Calculated properties

Crystal	Symmetry	System	Theory	Remark	Result	experiment
Sb₂SO₅	Cm	at a pressure of 5 GPa	GGA-PBEsol	doubtful: it relaxed to a cell whose proportions differ from the given one's by over 8%	volume 12.9 Å³ per atom	-
C₂H₈N₄O₃	P2₁/c	-	rVV10	-	mean electron mass 1.59 electron masses	-
gallium nitride	P4₂/mnm	-	GGA-PBEsol	-	hole mass (harmonic mean over directions) 0.877 m_e; shear modulus (Hill average) 88.42 GPa; Young's modulus (Hill average) 227.2 GPa; elastic constant C11 261.8 GPa; elastic constant C12 120.5 GPa	GaN (P63mc): shear modulus 120 GPa (isotropic average), Young's modulus 308 GPa (single crystal); GaN (hexagonal, P63mc): hole mass 0.8 m_e (300 K)
Co2Ni3	I4/mmm	-	vdW-DF-cx	-	density of states within about 0.2 eV of the Fermi level 1.024 states/eV per atom; spin polarisation near the Fermi level -70.35 %; largest spin moment on one atom 1.627 μB	-
CoPtNiSi₃	Pmm2	+1% (100) biaxial strain	TPSS	-	computed band gap 0.00 eV	-
SrAg2Si2	I4/mmm	-2% biaxial strain in the (001) plane	r2SCAN meta-GGA	-	volume 19.7 Å³ per atom	unstrained SrAg2Si2 (I4/mmm): volume 20.11 Å³/atom (diffraction)
NaZr₂Cl₆	P3̄1m	-	r2SCAN meta-GGA	-	density 3.112 g/cm³; mean distance to the nearest neighbour 2.597 Å; lattice constant a 6.119 Å; lattice constant c 6.882 Å; mean distance from the Zr site to its 6 nearest neighbours 2.576 Å	-
ordered KTa₀.₇₅Nb₀.₂₅O₃	Im3̄m	-1% (111) biaxial strain	DFT-LDA	-	computed band gap 1.85 eV	-
Sb₂O₂Se	Immm	-	PBEsol+D3(BJ)	-	density of states within about 0.2 eV of the Fermi level 0.092 states/eV per atom	-
ordered Ga₀.₅Al₀.₅As₀.₅Sb₀.₅	P2/m	-	PET-OMAD-S (machine-learned potential)	-	lowest optical phonon at the zone centre (negative if imaginary) 31.95 cm⁻¹	-
AlSiGe₂C₃N	Pm	-	GGA-PBEsol	-	volume 11.2 Å³ per atom	-
ZrScRu	Pmmm	-	DFT-LDA	-	density of states within about 0.4 eV of the Fermi level 0.864 states/eV per atom	-